Calculated properties

With r2SCAN, we obtain for HfTaNi2Ge4 [P4mm] a computed E_gap of 0.00 eV.

Calculations on Al₂S₂Te [C2/m] with LDA yield a computed E_gap of 0.63 eV.

With LDA, we obtain for metallic silver ((110)-plane biaxial strain: +0.75%) a computed E_gap of 0.00 eV. In the lab, unstrained Ag (Fm-3m) shows a band gap of 0 eV (a metal, no gap).

With HSE06, we obtain for the scandium titanium nitride Sc₂TiN₃ [Immm] a computed E_gap of 0.00 eV.

With optB86b-vdW, we obtain for the gallium aluminum antimonide Ga₃Al₄Sb₇ [R3m] a computed E_gap of 0.38 eV.

With SCAN, we obtain for the indium gallium aluminum antimonide InGa₄AlSb₆ [P3m1] a computed E_gap of 0.00 eV.

With HSE06, we obtain for cubic perovskite BaNbO₃ [Pm-3m] (P = 5 GPa) a computed E_gap of 0.00 eV.

With vdW-DF-cx, we obtain for the Nb-Ru-Zn compound NbRuZn [P6₃/mmc] a computed E_gap of 0.00 eV.

Calculations on PdNb2S4TeSe [Cm] with rVV10 yield a computed E_gap of 0.00 eV.

Calculations on KNaBa2Br6 [R3] (+1.5% biaxial strain in the (0001) plane) with HISS yield a computed E_gap of 6.08 eV.

Calculations on Y2NiZnSi2 [Pmm2] (at 2.5 GPa) with HSE06 yield a computed E_gap of 0.00 eV.

Calculations on the V-Ir-Zn compound VIr₂Zn [P4/mmm] ((001)-plane biaxial strain: +2%) with AM05 yield a computed E_gap of 0.00 eV.

With HSE06+D3, we obtain for AlCl₂I [C2/m] (at the lattice parameters of GaCl₂I) a computed E_gap of 4.97 eV.

With r2SCAN, we obtain for Ca₅Se₄Te [I4/m] (-3% biaxial strain in (001), no Poisson relaxation) a computed E_gap of 2.19 eV.

Calculations on rhombohedral elemental bismuth ((11-20)-plane biaxial strain: -0.8%) with HSE12 yield a computed E_gap of 0.00 eV. In experiments on unstrained Bi (R-3m), the smallest direct gap is 0.01 eV (semimetal, gap at L point, approximate).

Calculations on the beryllium zinc sulfide BeZnS₂ [I-42d] with LDA yield a computed E_gap of 2.98 eV.